DFT (PBEsol) run on GeHfO3 in Pm-3m finished: V/N = 13 A^3/atom
SevenNet-l3i5+D3(BJ) (machine-learned potential) run on Li2NiMn3O8 in R-3m, -1% biaxial strain in the (0001) plane (remark: not the ground state) finished: V/N = 10 A^3/atom
DFT (PBEsol) run on Zn6S4SeTe in P3m1, trigonal finished: V/N = 21 A^3/atom
DFT (PBEsol) run on YZnFeO4 in R3m, rhombohedral finished: V/N = 12 A^3/atom
DFT (PBEsol) run on Hf4Zr3Sn in Pmm2, orthorhombic finished: V/N = 22 A^3/atom
CHGNet 0.3.0 (machine-learned potential) run on BN in F-43m, +2% biaxial strain in the (001) plane finished: V/N = 6 A^3/atom; vs observed: unstrained BN (F-43m): volume 5.91 Å³/atom (diffraction)
PET-OMat-S (machine-learned potential) run on ZrNbCrN3 in Imm2, orthorhombic, under biaxial strain of -1.5% in the (001) plane finished: V/N = 11 A^3/atom
DFT (PBEsol) run on Bi2Sc4InGaN8 in Cmmm finished: V/N = 13 A^3/atom
LAK run on hexagonal lutetium sesquioxide, under biaxial strain of +1.5% in the (0001) plane finished: V/N = 13 A^3/atom; vs observed: unstrained Lu2O3 (I213): volume 14.02 Å³/atom (diffraction)
PET-MAD-S 1.6 (machine-learned potential) run on A15 V3Ir finished: V/N = 13 A^3/atom; vs observed: volume 13.70 Å³/atom (diffraction)
PET-OMat-S (machine-learned potential) run on Mn2IrCoGe2 in P-6m2, hexagonal finished: V/N = 14 A^3/atom
AM05 run on Co3Cu2 in C2/m, monoclinic, under biaxial strain of +1.6% in the (100) plane finished: V/N = 11 A^3/atom
DFT (r2SCAN) run on cubic perovskite lead hafnium oxide finished: V/N = 14 A^3/atom; vs observed: PbHfO3 (Pbam): volume 14.10 Å³/atom (100 K, diffraction)
PET-OMAD-S (machine-learned potential) run on 2H-zinc monosulfide, uniaxially strained by +0.5% along [0001] finished: V/N = 19 A^3/atom; vs observed: unstrained ZnS (P63mc): volume 19.81 Å³/atom (diffraction)
rigid-ion Morse (force field) run on zinc tin trioxide in Cm, monoclinic (remark: doubtful: it relaxed to a cell whose proportions differ from the given one's by over 8%) finished: V/N = 12 A^3/atom
MACE-MPA-0 (machine-learned potential) run on iodic anhydride in P21/c, monoclinic, under biaxial strain of -1.5% in the (010) plane finished: V/N = 16 A^3/atom
PBE+D4 run on tridymite-type aluminium orthophosphate in P63mc, hexagonal, under biaxial strain of +2.4% in the (0001) plane finished: V/N = 18 A^3/atom; vs observed: unstrained AlPO4 (P3221): volume 12.88 Å³/atom (298 K, diffraction)
DFT (PBEsol) run on BeGeCTe in I212121, -2.4% uniaxial strain along [100] finished: V/N = 16 A^3/atom
PET-OMat-S (machine-learned potential) run on CoPtB in Ima2, orthorhombic finished: V/N = 11 A^3/atom
PW91 run on Al3NP2 in I-4m2, tetragonal finished: V/N = 17 A^3/atom
DFT (PBEsol) run on ordered Zr0.5Ti0.5N in P4/mmm, tetragonal, under biaxial strain of -1.6% in the (001) plane finished: V/N = 10 A^3/atom
DFT (PBEsol) run on Sr3VMnO8 in R3m, rhombohedral finished: V/N = 14 A^3/atom
DFT (PBE) run on WO3 in Pm-3m, +0.75% biaxial strain in the (001) plane finished: V/N = 14 A^3/atom; vs observed: unstrained WO3 (P21/c): volume 13.24 Å³/atom (diffraction)
DFT (r2SCAN) run on IrNi in Cmmm finished: V/N = 13 A^3/atom
PET-OMAD-S (machine-learned potential) run on AgBiO2 in P4mm, tetragonal, under 6 GPa finished: V/N = 14 A^3/atom
PET-OMat-S (machine-learned potential) run on rock-salt scandium monosulphide in Fm-3m, cubic, under biaxial strain of +4.5% in the (111) plane finished: V/N = 19 A^3/atom; vs observed: unstrained ScS (Fm-3m): volume 17.23 Å³/atom (diffraction)
DFT (PBE) run on IrAl3 in Pm-3m, cubic finished: V/N = 14 A^3/atom
rev-vdW-DF2 run on boron antimonide in P63/mmc, hexagonal finished: V/N = 23 A^3/atom
DFT (LDA) run on tetragonal silver gallium disulfide, under biaxial strain of +2% in the (001) plane finished: V/N = 21 A^3/atom; vs observed: unstrained AgGaS2 (I-42d): volume 21.30 Å³/atom (diffraction)
Stillinger-Weber (force field) run on ordered Cd0.5Hg0.5Se in P-4m2, tetragonal, under biaxial strain of +1% in the (001) plane finished: V/N = 28 A^3/atom
GFN1-xTB (tight binding) run on In3PAs2 in P3m1 finished: V/N = 28 A^3/atom
rigid-ion Morse (force field) run on Si2GeO6 in C222, orthorhombic, under biaxial strain of -1% in the (001) plane finished: V/N = 15 A^3/atom